PBEsol gives CSi4 in C2/m, #12 a volume of 15.6 Å³/atom.
LDA predicts that the lithium palladium hydride Li2PdH4 in I4/mmm, #139 has a hole mass (harmonic mean over directions) of 1.109 m_e.
r2SCAN predicts that the hafnium zirconium vanadium oxide Hf2ZrVO8 in Cmmm, #65 (-3.6% biaxial strain in the (001) plane) has a volume of 11.3 Å³/atom.
WC gives intermetallic PtNi2 in Cmcm, #63 a density of states within about 0.4 eV of the Fermi level of 1.450 states/eV per atom, a spin polarisation near the Fermi level of -43.89 % and a largest spin moment on one atom of 0.705 μB.
r2SCAN predicts that intermetallic Ti2Nb3Mo3 in Pmm2, #25 has a lattice constant a of 4.441 Å, a lattice constant b of 4.647 Å, a lattice constant c of 6.450 Å, a density of 8.263 g/cm³, a mean distance to the nearest neighbour of 2.731 Å and a shortest distance from Nb to its first shell of neighbours of 2.708 Å.
PET-OMat-S (machine-learned potential) predicts that SnSi2Ge3 in P3m1 has a lowest optical phonon at the zone centre (negative if imaginary) of 47.94 cm⁻¹.
PBEsol predicts that tetragonal LiInO2 (-1.2% biaxial strain in the (001) plane) has a volume of 10.9 Å³/atom.
LDA gives the tin oxide SnO2 in P6222, #180 a computed smallest direct gap of 2.183 eV. Experiment gives SnO2 (rutile, P42/mnm) a band gap of 3.8 eV (powder, UV-vis-NIR diffuse reflectance).
r2SCAN gives the rubidium iron chloride RbFeCl3 in P63/mmc, #194 (+1% biaxial strain in the (0001) plane) a strain normal to the (0001) plane of -0.391 %.
GFN1-xTB (tight binding) gives GeSi5N8 in Pm, #6 (-1.2% biaxial strain in the (010) plane) an electron effective mass of 0.85 m_e.
HSE06 gives Tl2ClI in Amm2, #38 (-1.5% uniaxial strain along [100]) a computed band gap of 2.22 eV.
PET-OMAD-S (machine-learned potential) predicts that Zr3Si3N8 in R3, #146 has a lowest optical phonon at the zone centre (negative if imaginary) of 114.9 cm⁻¹.
revPBE gives the manganese zinc nitride Mn3ZnN in Pm-3m, #221 (on the lattice of Ni3ZnN) a density of states within about 0.2 eV of the Fermi level of 0.849 states/eV per atom, a spin polarisation near the Fermi level of -20.42 % and a largest spin moment on one atom of 1.488 μB. Experiment gives unstrained Mn3ZnN (cubic, Pm-3m) an ordered moment of 1 μB (for Mn, 4.2 K, Mn II site).
r²SCAN+D3(BJ) predicts that a 2D form of SnSiSSe3 (+2.4% biaxial strain in its plane) (remark: doubtful) has an electron affinity of 5.70 eV.
PBEsol predicts that LaSi2TaO8 in I-4m2, #119 (remark: doubtful) has an electron effective mass of 2.15 m_e.
PET-OMat-S (machine-learned potential) gives a 2D form of Hf3ZrSe4Te4 (+1.5% biaxial strain in its plane) an energy relative to the unstrained cell of 3.813 meV/atom and a mean in-plane stress, positive in tension of 0.925 N/m.
PBE+D3(BJ) gives MoReP2Cl2 in P-6m2, #187 (at 2 GPa) a change in volume of -2.890 %.
PBEsol gives Fe3WSb4 in P2/m a magnetic moment of 0.37 μB/atom.
rev-vdW-DF2 gives AlB3N4 in Imm2 (at 3 GPa) (remark: doubtful) a hole mass (harmonic mean over directions) of 1.127 m_e.
CHGNet 0.3.0+D3(BJ) (machine-learned potential) predicts that the indium aluminum nitride InAlN2 in R-3m, #166 has a volume of 10.5 Å³/atom.
PBEsol gives the gallium aluminum phosphide GaAlP2 in R3m, #160 (+4.5% biaxial strain in the (0001) plane, other dimensions held) an energy relative to the unstrained cell of 48.69 meV/atom and a mean in-plane stress, positive in tension of 7.829 GPa.
PET-OMat-S (machine-learned potential) gives Ga5P3As2 in R3m, #160 a volume of 22.0 Å³/atom.
SevenNet-0 (machine-learned potential) gives the potassium sodium tungsten chloride KNaWCl6 in F-43m, #216 a volume of 27.1 Å³/atom.
PET-OMAD-S (machine-learned potential) gives Hg2HfSe4 in I-4 an elastic constant C44 of 14.70 GPa, a Poisson's ratio (Hill average) of 0.298, a longitudinal speed of sound in a polycrystal of 2.249 km/s, a transverse speed of sound in a polycrystal of 1.206 km/s and an elastic Debye temperature of 132.1 K.
PBE predicts that Ga5Al3As8 in P3m1 (P3m1 order with 25% unlike pairs) has a lattice constant a of 4.050 Å, a lattice constant c of 26.65 Å, a density of 4.513 g/cm³ and a mean distance to the nearest neighbour of 2.483 Å.
PBE gives SiGe in P3m1, #156 (at 2 GPa) a lattice constant a of 3.929 Å, a lattice constant c of 12.89 Å, a density of 3.884 g/cm³, a mean distance to the nearest neighbour of 2.388 Å, a shortest distance from Ge to its first shell of neighbours of 2.406 Å and a longest distance from Ge to its first shell of neighbours of 2.479 Å.
PBEsol predicts that the magnesium zinc oxide MgZn2O3 in Imm2, #44 has a lattice constant a of 3.239 Å, a lattice constant b of 9.676 Å, a lattice constant c of 4.536 Å, a density of 4.745 g/cm³ and a mean distance to the nearest neighbour of 1.969 Å.
r2SCAN predicts that a 2D form of cadmium zinc chloride CdZnCl4 has an ionization potential of 8.28 eV.
LDA predicts that the lithium copper lead nitride LiCuPbN2 in P-4m2, #115 (at 8 GPa) has a volume of 11.8 Å³/atom.
r2SCAN gives AgScO2 in P4/mmm (remark: doubtful: it includes the strain energy of another functional's geometry) a formation energy of -1.81 eV/atom.
PBEsol predicts that the lutetium nickel silicide LuNi2Si2 in I4/mmm, #139 (-3% biaxial strain in the (001) plane) has a volume of 13.7 Å³/atom.
PBEsol predicts that Sc2PBr in P4/mmm, #123 (at 4 GPa) has a lattice constant a of 4.642 Å, a lattice constant c of 3.212 Å, a density of 4.818 g/cm³, a mean distance to the nearest neighbour of 2.822 Å, a shortest distance from Sc to its first shell of neighbours of 2.822 Å and a longest distance from Sc to its first shell of neighbours of 2.822 Å.